DFT results

compound  symmetry  case  experimental value  theory  volume [Å³/atom]
Ag₃Bi₂Ce  P-3m1  -  -  HISS  25
AgBaPdSr  Amm2  -2% biaxial strain in the (001) plane  -  GGA-PBEsol  29
AlHf₂Si₂  Immm  -  -  HSE03  17
NiPtPb2  P-3m1  -  -  r²SCAN  20
Pt2CuAl  Cmmm  -  -  PET-MAD-S 1.6 (machine-learned potential)  14
AuIn2  C2/c  -  AuIn2 (Fm-3m): volume 22.91 Å³/atom (diffraction)  HSE03  22
Ba₂Bi₃PZn₄  C222  -1.5% biaxial strain in the (001) plane  -  SOGGA  24
H₂HfSe  R3m  -1.5% biaxial strain in the (0001) plane  -  r²SCAN  12
La₄NiPt₃Si₄  C2  -  -  GGA-PBEsol  21
BGa₃P₄  R3m  +1% uniaxial strain along [0001]  -  GGA-PBEsol  18
In2SMoO8  Cmmm  -  -  HSE06  11
F₂Rb  I4/mmm  +3% uniaxial strain along [100]  -  GGA-PBEsol  19
Cs2AgAs  Cmcm  +4.5% biaxial strain in the (001) plane  -  r²SCAN  39
SrCuTeF  P4/nmm  -  -  LDA  19
ZnTa2N4  Fd-3m  -  -  GGA-PBEsol  12
AuF₂ (gold difluoride)  Cmce  -1% uniaxial strain along [001]  -  vdW-DF2  16